formula & symmetry & case & theory & average volume per atom [Å³/atom] & measured \\
\hline
manganese sulfide (MnS) & Cmc2$_1$, orthorhombic & uniaxially strained by -0.75% along [100] & PET-OMat-S+D3(BJ) (machine-learned potential) & 22 & unstrained MnS (F-43m): volume = 21.95 Å³/atom (diffraction) \\
NaBiS2 & Fddd & - & PBEsol & 23 & - \\
intermetallic IrCo$_2$Pt & C2/m, monoclinic & - & PBEsol & 13 & - \\
nickel gallium silicide (Ni$_6$GaSi) & P4/mmm, tetragonal & uniaxially strained by -1% along [110] & LDA & 10 & - \\
scandium indium aluminum nitride (ScInAlN$_3$) & P3m1, trigonal & - & LAK & 11 & - \\
SiC & Amm2, orthorhombic & - & r2SCAN & 11 & SiC (24-layer polytype, R3m): volume = 10.37 Å³/atom (diffraction) \\
Co$_6$TiSiGe$_5$ & P6mm, hexagonal & under 15 GPa & PET-OMat-S (machine-learned potential) & 12 & - \\
Ga$_3$As$_2$Sb & Imm2, orthorhombic & -1.5% (001) biaxial strain & PET-OMat-S (machine-learned potential) & 25 & - \\
CdZn7S6Te2 & P3m1 & +0.5% biaxial strain in the (11-20) plane & PET-OMAD-S (machine-learned potential) & 22 & - \\
scandium indium oxide (ScIn$_3$O$_6$) & R3, rhombohedral & - & PBEsol & 12 & - \\
manganese rhodium germanide (MnRhGe) & P$\bar{6}$2m, hexagonal & uniaxially strained by -1% along [1$\bar{1}$00] & PBEsol & 14 & unstrained MnRhGe (Ima2): volume = 14.71 Å³/atom (diffraction) \\
MgGeO$_2$ & Amm2, orthorhombic & - & PBE & 13 & - \\
intermetallic TaMo & Cmmm, orthorhombic & - & PBE & 17 & - \\
Ti2W2Cu & Cm & +1% uniaxial strain along [010] & MACE-MPA-0 (machine-learned potential) & 15 & - \\
2H-CuInO2 & P63/mmc & at 8 GPa & PBE & 13 & CuInO2 (R-3m) at ambient pressure: volume = 13.60 Å³/atom (diffraction) \\
titanium silicide (TiSi) & Cmmm, orthorhombic & - & PET-MAD-S 1.6 (machine-learned potential) & 15 & - \\
sodium cobalt gallium oxide (Na$_2$CoGaO$_4$) & P$\bar{3}$m1, trigonal & - & PBE & 10 & - \\
tin germanide (SnGe) & I$\bar{4}$m2, tetragonal & - & r2SCAN & 23 & - \\
LaTaO4 & P2/c & - & SevenNet-0 (machine-learned potential) & 14 & LaTaO4 (Cmc21): volume = 13.70 Å³/atom (diffraction) \\
Nb$_2$CGa MAX phase & - & - & AM05 & 14 & - \\
Co$_4$GeSi$_3$ & R3, rhombohedral & +1% (10$\bar{1}$0) biaxial strain & PBEsol & 11 & - \\
calcite LuBO$_3$ & - & +1% (0001) biaxial strain & PBEsol & 11 & unstrained LuBO3 (R-3c): volume = 11.31 Å³/atom (diffraction) \\
vacancy-ordered double perovskite Cs$_2$SnI$_6$ & - & -0.5% (110) biaxial strain & PBE+D3 & 47 & unstrained Cs2SnI6 (Fm-3m): volume = 43.67 Å³/atom (293 K, diffraction) \\
barium lead tin oxide (BaPbSn$_2$O$_6$) & P4/mmm, tetragonal & - & r2SCAN+rVV10 & 14 & - \\